First-principles data

chalcopyrite ZnGeP2, under biaxial strain of -1% in the (001) plane; r2SCAN (remark: without LO-TO splitting); ω_max(Γ) 399 1/cm; vs measured: unstrained ZnGeP2 (I-42d): highest zone-centre phonon 399 cm⁻¹ (optical phonon spectroscopy)